DFT-r2SCAN run on KBiW₂O₈ [I4̄, tetragonal] (remark: without LO-TO splitting) finished: maximum zone-center phonon frequency (no LO-TO splitting) = 926 cm^-1
DFT-PBEsol run on Ba₂CaGeTe₄ [P2/m, monoclinic] (remark: without LO-TO splitting) finished: maximum zone-center phonon frequency (no LO-TO splitting) = 183 cm^-1
DFT-PBEsol run on Sr₂BaAl [P4mm, tetragonal] (remark: without LO-TO splitting) finished: maximum zone-center phonon frequency (no LO-TO splitting) = 178 cm^-1
PET-OMAD-S (machine-learned potential) run on GaAlAsBi [P3m1, trigonal] (remark: without LO-TO splitting) finished: maximum zone-center phonon frequency (no LO-TO splitting) = 337 cm^-1
DFT-r2SCAN run on YAgSe2 [C2/m], -0.5% biaxial strain in the (010) plane (remark: without LO-TO splitting) finished: maximum zone-center phonon frequency (no LO-TO splitting) = 205 cm^-1
DFT-PBEsol run on Mg₃CdHg₂S₆ [C2/m, monoclinic] (remark: without LO-TO splitting) finished: maximum zone-center phonon frequency (no LO-TO splitting) = 402 cm^-1
DFT-HSE06 run on Ca₂InCuP₂ [P6̄m2, hexagonal], on the lattice of Ca2AuCuP2 (remark: without LO-TO splitting) finished: maximum zone-center phonon frequency (no LO-TO splitting) = 375 cm^-1
WC run on RbN₃ [R3̄m, rhombohedral] (remark: without LO-TO splitting) finished: maximum zone-center phonon frequency (no LO-TO splitting) = 2053 cm^-1; vs observed: RbN3 (I4/mcm): highest zone-centre phonon 2008 cm⁻¹ (infrared)
SOGGA run on MoSi2-type Au2Al [I4/mmm], -1% biaxial strain in the (001) plane (remark: without LO-TO splitting) finished: maximum zone-center phonon frequency (no LO-TO splitting) = 222 cm^-1
DFT-r2SCAN run on Rb₂K₃AgO₂Te [Pmm2, orthorhombic], +3% biaxial strain in the (100) plane, other dimensions held (remark: without LO-TO splitting) finished: maximum zone-center phonon frequency (no LO-TO splitting) = 504 cm^-1
HSEsol run on Ta₂RuN [P6̄m2, hexagonal] (remark: without LO-TO splitting) finished: maximum zone-center phonon frequency (no LO-TO splitting) = 558 cm^-1
rVV10 run on H4SnNCl3 [R3], at 3 GPa (remark: without LO-TO splitting) finished: maximum zone-center phonon frequency (no LO-TO splitting) = 3297 cm^-1
SevenNet-0 (machine-learned potential) run on BaLaPt₂Bi₂ [P3̄m1, trigonal], on the lattice of BaLaNi2Bi2 (remark: without LO-TO splitting) finished: maximum zone-center phonon frequency (no LO-TO splitting) = 146 cm^-1
DFT-r2SCAN run on Hf2N [P-3m1] (remark: without LO-TO splitting) finished: maximum zone-center phonon frequency (no LO-TO splitting) = 501 cm^-1
vdW-DF-cx run on Rb₄SSe [P4/mmm, tetragonal] (remark: without LO-TO splitting) finished: maximum zone-center phonon frequency (no LO-TO splitting) = 168 cm^-1
SevenNet-l3i5 (machine-learned potential) run on Hg2Zn3S5 [R3m], +1% uniaxial strain along [11-20] (remark: without LO-TO splitting) finished: maximum zone-center phonon frequency (no LO-TO splitting) = 313 cm^-1
CHGNet 0.3.0 (machine-learned potential) run on In₃AlAs₃Sb [Pmm2, orthorhombic] (remark: without LO-TO splitting) finished: maximum zone-center phonon frequency (no LO-TO splitting) = 239 cm^-1
DFT (LDA) run on Ti₂Ag [I4/mmm, tetragonal] (remark: without LO-TO splitting) finished: maximum zone-center phonon frequency (no LO-TO splitting) = 296 cm^-1
SevenNet-0 (machine-learned potential) run on La₃InS₆ [R3, rhombohedral] (remark: without LO-TO splitting) finished: maximum zone-center phonon frequency (no LO-TO splitting) = 296 cm^-1
DFT-HSE06 run on Si₃GeC₆ [Cm, monoclinic], +1.5% biaxial strain in the (100) plane, other dimensions held (remark: without LO-TO splitting) finished: maximum zone-center phonon frequency (no LO-TO splitting) = 975 cm^-1
DFT-HSE06 run on Zr₂S [P6₃/mmc, hexagonal], -1.5% uniaxial strain along [0001] (remark: without LO-TO splitting) finished: maximum zone-center phonon frequency (no LO-TO splitting) = 339 cm^-1
PET-OMat-S+D3(BJ) (machine-learned potential) run on HgMg3Se3Te [P3m1], -2.4% biaxial strain in the (11-20) plane (remark: without LO-TO splitting) finished: maximum zone-center phonon frequency (no LO-TO splitting) = 291 cm^-1
DFT-HSE06 run on YMn2Ge2 [I4/mmm] (remark: without LO-TO splitting) finished: maximum zone-center phonon frequency (no LO-TO splitting) = 253 cm^-1
MACE-MPA-0 (machine-learned potential) run on NbRuPd [P6₃/mmc, hexagonal] (remark: without LO-TO splitting) finished: maximum zone-center phonon frequency (no LO-TO splitting) = 224 cm^-1